HSE gives Al4GeHfO10 in Amm2 (at 2.5 GPa) a calculated bandgap energy of 6.0 eV.
HSE12+SOC predicts that rhombohedral V$_{3}$TaHf$_{2}$N$_{6}$ in R32 has a calculated bandgap energy of 0.0 eV.
PBEsol0 predicts that K3RbCdAs2 in R3m has a calculated bandgap energy of 1.7 eV.
Experiment gives CdF2 (Fm-3m) a band gap of 8.0 eV (approximate value). HSE gives fluorite CdF$_{2}$ in Fm$\bar{3}$m a calculated bandgap energy of 5.2 eV.
HSE gives Mg2LaCdP3 in P63/mmc (on the lattice of Mg2LaZnP3) a calculated bandgap energy of 0.5 eV.
HSE06+D3(BJ) gives monoclinic GaInI$_{6}$ in C2 (on the lattice of InGaAt6) a calculated bandgap energy of 2.1 eV.
Measurements on TaB2 (P6/mmm) find a band gap of 0 eV (metallic, no gap). HSE gives AlB2-type TaB$_{2}$ in P6/mmm a calculated bandgap energy of 0.0 eV.
In the lab, Ni2KSe2 (I4/mmm) at ambient pressure shows a band gap of 0 eV (metallic, no gap). r²SCAN predicts that tetragonal Ni$_{2}$KSe$_{2}$ in I4/mmm (at 4 GPa) has a calculated bandgap energy of 0.0 eV.
HSE gives La2Ga2O2Se3S in Pmc21 a calculated bandgap energy of 2.7 eV.
GGA-PBEsol gives trigonal AlGa$_{5}$P$_{6}$ in P31m a calculated bandgap energy of 1.4 eV.
PBEsol+D3(BJ) gives rhombohedral GeC in R$\bar{3}$m (-1.5% biaxial strain in the (0001) plane, other dimensions held) (remark: doubtful: the gap is so narrow that the bands may be crossed or inverted) a calculated bandgap energy of 0.1 eV.
HISS+SOC gives AgCuCdGeS4 in I-4 a calculated bandgap energy of 2.0 eV.
MGGAC predicts that rhombohedral Ir$_{4}$P$_{4}$Te$_{3}$S in R3 (+3% biaxial strain in the (0001) plane) has a calculated bandgap energy of 1.4 eV.
HSE predicts that monoclinic SnSiC in Cm has a calculated bandgap energy of 0.0 eV.
HSE predicts that hexagonal Ni$_{5}$Ta in P$\bar{6}$2m (on the lattice of VNi5) has a calculated bandgap energy of 0.0 eV.
GGA-PBEsol gives monoclinic Au$_{4}$SrBa in C2/m a calculated bandgap energy of 0.0 eV.
GGA-PBEsol predicts that CdAl4As4Se in R3m has a calculated bandgap energy of 1.4 eV.
TM predicts that rhombohedral AlSc$_{3}$N$_{4}$ in R$\bar{3}$m (+2% biaxial strain in the (0001) plane, other dimensions held) has a calculated bandgap energy of 0.3 eV.
optB88-vdW predicts that tetragonal Pb$_{2}$AcNaS$_{4}$ in I4/mmm has a calculated bandgap energy of 1.0 eV.
r²SCAN predicts that monoclinic K$_{4}$CsH$_{5}$ in C2/m has a calculated bandgap energy of 3.3 eV.
HSE gives orthorhombic ZrAuAgLi$_{2}$S$_{4}$ in I222 a calculated bandgap energy of 2.4 eV.
Measurements on unstrained HfSrO3 (cubic perovskite, Pm-3m) find a band gap of 6.1 eV. DD-RSH-CAM gives rhombohedral HfSrO$_{3}$ in R$\bar{3}$ (on the lattice of CaHfO3) a calculated bandgap energy of 7.9 eV.
HSE predicts that cubic AgPd$_{7}$ in Fm$\bar{3}$m has a calculated bandgap energy of 0.0 eV.
HSE gives orthorhombic LuSBr in Pmmn a calculated bandgap energy of 3.8 eV.